Crystal  Space group  System  experimental value  Functional  Result
Y2Ni  P3m1  -  -  r2SCAN  ρ 5.32 g/cm^3; energy above the convex hull of competing phases 57 meV per atom; cohesive energy (E_coh) 4.50 eV/atom; density of states at the Fermi level 1.16 per eV per atom
In4Se5S  Imma  -  -  r2SCAN+rVV10  ρ 5.48 g/cm^3; energy above the convex hull of competing phases 10 meV per atom; cohesive energy (E_coh) 3.40 eV/atom
Co6Fe6Si5Te3  P-6  -  -  r2SCAN  formation energy per atom 0.0 eV/atom
WBe3N4  Pmn2_1  Al_{Be} defect  -  the study of a defect (r2SCAN, against HSE06's band edges, with one trapped carrier's self-interaction removed)  mid-gap defect formation energy in the most favourable chemical-potential limit 0.21 eV
GaFe3La2Ba4O12F2  Pmma  -  -  r2SCAN+U  formation energy per atom -2.9 eV/atom
XA-type CoFe2Si  -  -  -  r2SCAN  ρ 7.65 g/cm^3; energy above the convex hull of competing phases 13 meV per atom; cohesive energy (E_coh) 5.00 eV/atom; density of states at the Fermi level 0.56 per eV per atom
ZnGeN2  I-42d  -  -  TASK  calculated direct–fundamental bandgap difference (TASK) 0.00 eV
CuCs2SbSe4  Fddd  -  -  r2SCAN+rVV10  volume per atom 33 Å3/atom
Ta2O5  Fm-3m  (210) facet  -  r2SCAN  surface energy γ 0.6 J/m²
CdZn3O4  Cm  -  CdZn3O4 (alloy, P63mc): band gap = 2.46 eV (film, near-band-edge luminescence)  DD-r2SCANH with spin-orbit coupling  calculated energy gap 2.5 eV
BaAgP  P63/mmc  neutral Ag vacancy, Ag-rich  -  r2SCAN  formation energy E_f 0.2 eV
Ga2Hf5C3  R-3m  -  -  r2SCAN  volume per atom 15 Å3/atom
Zr2YO5Cl  P2_1/c  -  -  r2SCAN  formation energy per atom -3.6 eV/atom
TaAl2LiO6  R3  (11-26) facet  -  r2SCAN  surface energy γ 1.6 J/m²
Zn3MgAs4  P2_1  -  -  HSE06  calculated energy gap 0.9 eV
Ba2H4O  P2_1/m  (100) facet  -  r2SCAN+rVV10  ionisation energy 4.4 eV
Ni2UP2  I4/mmm  -  -  r2SCAN  formation energy per atom -0.9 eV/atom
Zr5Te4  I4/m  (110) facet  -  r2SCAN  surface energy γ 0.5 J/m²
Ta4SiB5  Cmcm  -  -  r2SCAN  ρ 12.52 g/cm^3; energy above the convex hull of competing phases 23 meV per atom; cohesive energy (E_coh) 7.48 eV/atom; density of states at the Fermi level 0.21 per eV per atom
tetragonal AgO  -  -  AgO (P21/c): band gap = 1.1 eV (upper end of a quoted experimental range)  HSE06  calculated energy gap 0.9 eV
Pt2Sb3Te  P2_1  -  -  r2SCAN+rVV10  net spin moment 0.0 μB/atom
Al2YLaO6  Pmn2_1  -  -  r2SCAN  formation energy per atom -3.6 eV/atom
Y3Ge2Te  Pmmn  -  -  r2SCAN  net spin moment 0.0 μB/atom
alpha-AlPO4  -  -  volume = 12.89 Å³/atom (diffraction)  r2SCAN+rVV10  volume per atom 12 Å3/atom